Calculated properties

compound, symmetry, case, expt., functional, remark, result
Be3CoO4, Amm2, -, -, MACE-MPA-0 (machine-learned potential), not the ground state, Voigt–Reuss–Hill shear modulus 62.49 GPa; Young's modulus (Voigt–Reuss–Hill average) 165.7 GPa; isotropic Poisson ratio (VRH) 0.326; polycrystalline longitudinal sound velocity 8.114 km s⁻¹; S-wave velocity of the polycrystalline material 4.128 km s⁻¹; Θ_D (elastic) 675.1 K
SnS, Fm-3m, lattice fixed to that of PbS, "unstrained SnS (Pnma): shear modulus = 23.11 GPa (polycrystal, 97% dense, ultrasonic speeds), Young's modulus = 39.6 GPa (ultrasonic pulse echo), Poisson's ratio = 0.251 (polycrystal, 97% dense, ultrasonic longitudinal and transverse speeds)", PBE, -, Voigt–Reuss–Hill shear modulus 26.86 GPa; Young's modulus (Voigt–Reuss–Hill average) 65.35 GPa; c11 89.20 GPa; c12 13.02 GPa; c44 21.20 GPa; isotropic Poisson ratio (VRH) 0.216